Simulation summary

MACE-MPA-0 (machine-learned potential) gives LiOsCa₂O₆ (#225) a G_H of 37.72 GPa, a polycrystalline Young's modulus (Hill) of 100.2 GPa, a C11 of 137.5 GPa, a C12 of 76.89 GPa and a C44 of 43.68 GPa.
As measured, GeTe (R3m) has a shear modulus of 20 GPa (resonant ultrasound spectroscopy at room temperature). As measured, GeTe (rhombohedral, R3m) has a Young's modulus of 58.5 GPa (ceramic, 300 K, derived from ultrasonic sound velocities). MACE-MPA-0 (machine-learned potential) predicts that cubic GeTe (Fm-3m) has a G_H of 32.26 GPa, a polycrystalline Young's modulus (Hill) of 79.39 GPa, a C11 of 143.2 GPa, a C12 of 2.02 GPa and a C44 of 17.91 GPa.
PET-OMat-S (machine-learned potential) gives Ga₃Al₃PAs₅ (#156) a G_H of 40.22 GPa, a polycrystalline Young's modulus (Hill) of 99.93 GPa, a C11 of 122.6 GPa, a C12 of 42.39 GPa, a C13 of 27.54 GPa and a C33 of 141.6 GPa.
MACE-MPA-0 (machine-learned potential) gives In₂Hf₂O₇ (#12) a G_H of 27.74 GPa, a polycrystalline Young's modulus (Hill) of 76.27 GPa, a Poisson's ratio from the Hill-averaged bulk and shear moduli of 0.375, a longitudinal wave velocity of the polycrystalline aggregate of 4.528 km s⁻¹, a transverse wave speed c_T in a polycrystalline solid of 2.026 km s⁻¹ and a Debye temperature from elastic constants of 272.3 K.
MACE-MPA-0 (machine-learned potential) gives tetragonal perovskite LiLaTi₂O₆ a G_H of 87.01 GPa, a polycrystalline Young's modulus (Hill) of 226.5 GPa, a C11 of 331.5 GPa, a C12 of 101.3 GPa, a C13 of 133.2 GPa and a C33 of 314.6 GPa.
MACE-MPA-0 (machine-learned potential) predicts that Sr2LaTaP4 (C2/m) has a G_H of 37.31 GPa, a polycrystalline Young's modulus (Hill) of 94.00 GPa, a Poisson's ratio from the Hill-averaged bulk and shear moduli of 0.260, a longitudinal wave velocity of the polycrystalline aggregate of 4.697 km s⁻¹, a transverse wave speed c_T in a polycrystalline solid of 2.676 km s⁻¹ and a Debye temperature from elastic constants of 304.2 K.
MACE-MPA-0 (machine-learned potential) gives TiLi₂Al (#225) a G_H of 52.15 GPa, a polycrystalline Young's modulus (Hill) of 117.8 GPa, a C11 of 92.85 GPa, a C12 of 33.15 GPa, a C44 of 75.76 GPa and a Poisson's ratio from the Hill-averaged bulk and shear moduli of 0.130.
EAM (force field) predicts that PdPt₂Ni₂ (#44) has a G_H of 51.68 GPa, a polycrystalline Young's modulus (Hill) of 143.2 GPa, a Poisson's ratio from the Hill-averaged bulk and shear moduli of 0.386, a longitudinal wave velocity of the polycrystalline aggregate of 4.258 km s⁻¹, a transverse wave speed c_T in a polycrystalline solid of 1.836 km s⁻¹ and a Debye temperature from elastic constants of 260.7 K.
PET-OMat-S (machine-learned potential) gives Nb4V2C3N3 (P3m1) a G_H of 111.6 GPa, a polycrystalline Young's modulus (Hill) of 294.1 GPa, a C11 of 418.6 GPa, a C12 of 192.8 GPa, a C13 of 191.9 GPa and a C33 of 431.9 GPa.
MACE-MPA-0 (machine-learned potential) predicts that Pd₃HgC (#221) has a G_H of 33.46 GPa, a polycrystalline Young's modulus (Hill) of 92.66 GPa, a C11 of 184.4 GPa, a C12 of 108.5 GPa and a C44 of 30.77 GPa.
DFT-LDA gives CuAu-ordered Ga2SbAs (P-4m2) a G_H of 36.33 GPa, a polycrystalline Young's modulus (Hill) of 91.05 GPa, a C11 of 115.7 GPa, a C12 of 24.48 GPa, a C13 of 44.13 GPa and a C33 of 95.81 GPa.
PET-OMAD-S (machine-learned potential) gives PbSi₅N₈ (#6) a G_H of 93.09 GPa, a polycrystalline Young's modulus (Hill) of 235.2 GPa, a Poisson's ratio from the Hill-averaged bulk and shear moduli of 0.263, a longitudinal wave velocity of the polycrystalline aggregate of 7.777 km s⁻¹, a transverse wave speed c_T in a polycrystalline solid of 4.410 km s⁻¹ and a Debye temperature from elastic constants of 648.8 K.
MACE-MPA-0 (machine-learned potential) predicts that In₂Al₄PAs₅ (#8) has a G_H of 30.16 GPa, a polycrystalline Young's modulus (Hill) of 79.19 GPa, a Poisson's ratio from the Hill-averaged bulk and shear moduli of 0.313, a hardness (Vickers, empirical estimate) of 4.554 GPa, a longitudinal wave velocity of the polycrystalline aggregate of 5.170 km s⁻¹ and a transverse wave speed c_T in a polycrystalline solid of 2.698 km s⁻¹.
SevenNet-0 (machine-learned potential) gives Ca₂Br₃I (#187) a G_H of 5.22 GPa, a polycrystalline Young's modulus (Hill) of 14.50 GPa, a C11 of 25.15 GPa, a C12 of 23.56 GPa, a C13 of 6.82 GPa and a C33 of 76.32 GPa.
PET-OMat-S (machine-learned potential) predicts that Pd3Cd7 (Im-3m) has a G_H of 6.11 GPa, a polycrystalline Young's modulus (Hill) of 17.74 GPa, a C11 of 79.00 GPa, a C12 of 52.39 GPa, a C44 of 3.41 GPa and a Poisson's ratio from the Hill-averaged bulk and shear moduli of 0.452.
MACE-MPA-0 (machine-learned potential) predicts that GeNiSi (F-43m) has a G_H of 36.49 GPa, a polycrystalline Young's modulus (Hill) of 99.86 GPa, a C11 of 185.4 GPa, a C12 of 97.21 GPa and a C44 of 32.15 GPa.
MACE-MPA-0+D3(BJ) (machine-learned potential) predicts that Al2PAs (R3m) has a G_H of 38.14 GPa, a polycrystalline Young's modulus (Hill) of 101.1 GPa and a structural energy difference relative to the P3m1 form of -0.91 meV atom⁻¹.
MACE-MPA-0+D3(BJ) (machine-learned potential) gives KLaSn₂O₆ (#123) a G_H of 85.72 GPa, a polycrystalline Young's modulus (Hill) of 217.8 GPa, a C11 of 289.4 GPa, a C12 of 77.63 GPa, a C13 of 98.18 GPa and a C33 of 299.5 GPa.
DFT (PBEsol) predicts that YSc₂AlN₄ (#10) has a G_H of 137.6 GPa, a polycrystalline Young's modulus (Hill) of 336.1 GPa, a Poisson's ratio from the Hill-averaged bulk and shear moduli of 0.221, a longitudinal wave velocity of the polycrystalline aggregate of 8.981 km s⁻¹ and a transverse wave speed c_T in a polycrystalline solid of 5.375 km s⁻¹.
PET-OMAD-S (machine-learned potential) predicts that Ti₂TaNbRu₄ (#123) has a G_H of 73.28 GPa, a polycrystalline Young's modulus (Hill) of 198.6 GPa, a C11 of 333.8 GPa, a C12 of 159.7 GPa, a C13 of 190.7 GPa and a C33 of 309.9 GPa.
DFT (PBEsol) gives InGaAlN₃ (#8) a G_H of 88.58 GPa, a polycrystalline Young's modulus (Hill) of 226.9 GPa, a Poisson's ratio from the Hill-averaged bulk and shear moduli of 0.281, a hardness (Vickers, empirical estimate) of 13.38 GPa and a longitudinal wave velocity of the polycrystalline aggregate of 7.127 km s⁻¹.
Experimentally, unstrained GaP (zincblende, F-43m) has a shear modulus of 58 GPa (isotropic polycrystal average), a Young's modulus of 142.9 GPa (isotropic polycrystal average) and a Poisson's ratio of 0.307. GFN1-xTB (tight binding) gives GaP (#216) (lattice fixed to that of InP) a G_H of 28.15 GPa, a polycrystalline Young's modulus (Hill) of 64.22 GPa, a C11 of 62.93 GPa, a C12 of 13.19 GPa, a C44 of 30.58 GPa and a Poisson's ratio from the Hill-averaged bulk and shear moduli of 0.141.
PET-MAD-S 1.6 (machine-learned potential) gives Au₂CuSn (#11) a G_H of 15.47 GPa and a polycrystalline Young's modulus (Hill) of 43.97 GPa.
DFT (PBE) predicts that Li₃As (#194) has a G_H of 32.20 GPa, a polycrystalline Young's modulus (Hill) of 74.07 GPa, a C11 of 93.08 GPa, a C12 of 17.46 GPa and a C13 of 3.77 GPa.